crystal; symmetry; expt.; theory; volume per atom [Å3/atom]
ThGeSe; I4/mmm; -; HSE06 hybrid DFT; 24
Heusler MnIr₂Al; -; -; DFT (PBEsol); 13
AgGa5S4Se4; P-42m; -; OFR2; 23
Ba₂H₃Cl; P3̄m1; -; DFT-LDA; 19
NaMgSb; P4/nmm; volume = 27.57 Å³/atom (diffraction); DFT (PBEsol); 27
Co₂AlSi₂; P3̄m1; -; r2SCAN meta-GGA; 12
TaPt₂; Immm; TaPt2 (Cmcm): volume = 15.90 Å³/atom (diffraction); HSEsol; 15
Ru₂CuAl₉; P3̄m1; -; HSE12s; 14